Calculated properties

Crystal & Space group & Case & Method & Remark & Result & experiment \\
\hline
Mg3Nd & Fm-3m & - & SevenNet-0 (machine-learned potential) & - & volume 25.5 Å³/atom & volume = 25.23 Å³/atom (diffraction) \\
HfAu₂Zn & P4/mmm & - & MACE-MPA-0 (machine-learned potential) & - & energy of formation -0.39 eV/atom & - \\
PdPtBr₆ & R3̄ & on the lattice of NiPtBr6 & hybrid DFT (HSE06) & doubtful: a missing or small moment may come from starting with too little spin, or none & lowest optical phonon at the zone centre (negative if imaginary) -45.81 cm⁻¹ & - \\
ErCoCu & Imma & - & PET-OMat-S (machine-learned potential) & - & volume 15.5 Å³/atom & - \\
RbLiCdS₂ & I4̄m2 & - & PET-OMAD-S (machine-learned potential) & - & volume 23.5 Å³/atom & - \\
stannite Ag₂CdGeSe₄ & - & - & DFT (r2SCAN) & doubtful: the gap is so narrow that the bands may be inverted & mean electron mass 0.05 m_e & - \\
Ca₂CdZnTe₂Se₂ & Pmm2 & - & r2SCAN+SOC & - & energy of formation -1.18 eV/atom & - \\
CsKAuSb & P2₁/m & at 2 GPa & DFT (r2SCAN) & - & volume 34.6 Å³/atom & - \\
ZrAgZn₄ & F4̄3m & - & DFT (r2SCAN) & - & density 8.017 g/cm³; mean distance to the nearest neighbour 2.701 Å; lattice constant a 7.253 Å; mean distance from the Zn site to its 6 nearest neighbours 2.564 Å & - \\
CaRhCu₄ & F4̄3m & - & vdW-DF2 & - & density of states within about 0.2 eV of the Fermi level 0.390 states/eV per atom & - \\
Lu₂TaNbSe₈ & C2 & - & rev-vdW-DF2 & doubtful: it includes the strain energy of another functional's geometry & energy of formation -1.04 eV/atom & - \\
Ni₂In & Fd3̄m & - & MS-PBEl & - & density of states within about 0.2 eV of the Fermi level 1.187 states/eV per atom & - \\